Simulation summary

formula & space group & case & theory & result & lab value \\
\hline
trigonal AgAu$_2$CoIn$_2$ & P3m1 & - & r²SCAN & density of states within about 0.2 eV of the Fermi energy 0.538 states/eV per atom & - \\
V5Se2S2 & C2/m & - & HSE & density of states within about 0.2 eV of the Fermi energy 0.402 states/eV per atom & - \\
B11 TiAu & P4/nmm & +0.8% uniaxial strain along [001] & r²SCAN & unit cell dimension a 3.317 Å; cell parameter along the c axis 6.139 Å; mass density 12.04 g/cm^3; average nearest-neighbor distance 2.722 Å; min. Au–1NN distance 2.722 Å; longest Au–neighbour distance in the first coordination sphere 3.317 Å & unstrained TiAu (P4/nmm): a = 3.335, c = 6.028 Å \\
NpN & P63mc & - & GGA-PBEsol & magnetization M 1.97 Bohr magnetons per atom & NpN (NaCl type, Fm-3m): saturation moment per atom 0.7 μB \\